Calculated properties

Crystal  Symmetry  Functional  Result  experiment
tetragonal Ti<sub>8</sub>Nb  I4/mmm  DFT-HSE06  calculated band gap 0.00 eV  -
CeAgGe  P63mc  r2SCAN-L  largest spin moment on one atom 0.892 μB  ordered moment 1.6 μB (for Ce, neutron powder diffraction)